DD-RSH-CAM predicts that a neutral S vacancy (site 7 of 7) in WMo3S7Te in Pm (24-atom cell) has a calculated largest energy gap near the Fermi level of 0.551 eV and a calculated E_LUMO − E_HOMO of 0.551 eV.
LDA predicts that Pb replacing Na in CsRbNa2Se2 in P4mm, tetragonal (1 in 8) has a calculated largest energy gap near the Fermi level of 1.369 eV and a calculated E_LUMO − E_HOMO of 0.000 eV.
DD-RSH-CAM predicts that S replacing O (site 1 of 3) in CuB2SnO6 in P-1, triclinic (1 in 18) (remark: doubtful) has a calculated largest energy gap near the Fermi level of 4.561 eV.
evGW@r²SCAN predicts that LiLa2FeO6 in R-3, rhombohedral (remark: not the ground state) has a calculated largest energy gap near the Fermi level of 3.461 eV and a calculated E_LUMO − E_HOMO of 3.461 eV.
r²SCAN gives a neutral Cs vacancy in Cs2MgI4 in I4/mmm (35-atom cell) a calculated largest energy gap near the Fermi level of 3.299 eV and a calculated E_LUMO − E_HOMO of 0.000 eV.
PBEsol predicts that CsHO in Pnma, orthorhombic has a calculated largest energy gap near the Fermi level of 3.929 eV and a calculated E_LUMO − E_HOMO of 3.929 eV.
MS1 gives a neutral Ga-on-Al antisite (site 5 of 6) in GaAl6P6As in R3m (42-atom cell) a calculated largest energy gap near the Fermi level of 1.844 eV and a calculated E_LUMO − E_HOMO of 1.844 eV.
HSE06 predicts that a neutral Ne interstitial in MgV2O6 in C2/m, monoclinic (54-atom cell) has a calculated largest energy gap near the Fermi level of 4.181 eV and a calculated E_LUMO − E_HOMO of 4.181 eV.
HSE06 predicts that Ga3PSb2 in R3, rhombohedral has a calculated largest energy gap near the Fermi level of 0.320 eV and a calculated E_LUMO − E_HOMO of 0.320 eV.
LDA predicts that a neutral S-on-Se antisite defect (site 1 of 3) in GaPSSe3 in P1, triclinic (36-atom cell) has a calculated largest energy gap near the Fermi level of 1.617 eV and a calculated E_LUMO − E_HOMO of 1.617 eV.
In the lab, WO3 (γ, monoclinic I) shows a band gap of 2.6 eV (298 K). PBEsol gives WO3 in P-421m a calculated largest energy gap near the Fermi level of 1.188 eV and a calculated E_LUMO − E_HOMO of 1.188 eV.
DD-r²SCANH gives Rb3CrH6 in Fm-3m, cubic a calculated largest energy gap near the Fermi level of 6.012 eV, a calculated E_LUMO − E_HOMO of 6.012 eV and a maximum spin magnetic moment on a single atom of 3.125 Bohr magnetons.
HSE06 gives ordered Ge0.5Si2.5N4 in I-4, tetragonal a calculated largest energy gap near the Fermi level of 5.253 eV and a calculated E_LUMO − E_HOMO of 5.253 eV.
When undoped CaSnO3 (R-3) is measured, the band gap is 4.4 eV (powder, optical absorption). PBEsol gives Au substituting for Sn in CaSnO3 in R-3 (12.5% Au) (remark: doubtful) a calculated largest energy gap near the Fermi level of 1.172 eV.
HSE06@PBE gives BaWO4 in C2/c a calculated largest energy gap near the Fermi level of 6.477 eV and a calculated E_LUMO − E_HOMO of 6.477 eV.
Experimentally, undoped SiO2 (phase not stated) has a band gap of 9.0 eV (300 K). HISS predicts that Ge replacing O in beta-cristobalite SiO2 in I-42d, tetragonal (1 in 16) has a calculated largest energy gap near the Fermi level of 2.613 eV and a calculated E_LUMO − E_HOMO of 2.428 eV.
GW (G₀W₀@r²SCAN) predicts that ordered In0.625Ga0.375Se in Pm, monoclinic has a calculated largest energy gap near the Fermi level of 1.422 eV and a calculated E_LUMO − E_HOMO of 1.422 eV.
PBEsol gives wolframite-type ScTaO4 a calculated largest energy gap near the Fermi level of 4.071 eV and a calculated E_LUMO − E_HOMO of 4.071 eV.
B3PW91 predicts that a neutral Se vacancy (site 1 of 6) in SnGeSSe3 in P3m1 (36-atom cell) (remark: doubtful) has a calculated largest energy gap near the Fermi level of 1.025 eV and a calculated E_LUMO − E_HOMO of 1.025 eV.
Experimentally, In0.25Ga0.75N (alloy, P63mc) has a band gap of 2.55 eV (film, 105 nm, 295 K, optical transmission). DD-RSH-CAM predicts that a neutral Ga-site vacancy (site 1 of 6) in ordered In0.25Ga0.75N in P3m1, trigonal (48-atom cell) (remark: doubtful) has a calculated largest energy gap near the Fermi level of 0.674 eV.
Experiment gives undoped TaNO (P21/c) a band gap of 2.37 eV (powder, optical). TPSSh predicts that Se replacing Ta in baddeleyite-type TaNO (1 in 8) has a calculated largest energy gap near the Fermi level of 1.251 eV, a calculated E_LUMO − E_HOMO of 0.932 eV, a net spin magnetic moment per cell of 0.999 Bohr magnetons and a maximum spin magnetic moment on a single atom of 0.412 Bohr magnetons.
r²SCAN+D3(BJ) gives ordered Rb0.5Li0.5Br in P4/nmm, tetragonal a calculated largest energy gap near the Fermi level of 4.668 eV and a calculated E_LUMO − E_HOMO of 4.668 eV.
TM predicts that NaNiAsO4 in R-3, rhombohedral has a calculated largest energy gap near the Fermi level of 1.985 eV and a calculated E_LUMO − E_HOMO of 1.985 eV.
GW (G₀W₀@HSE06) gives Ir replacing Ca in CaV2O5 in P2_1/m, monoclinic (1 in 4) a calculated largest energy gap near the Fermi level of 1.602 eV and a calculated E_LUMO − E_HOMO of 1.602 eV.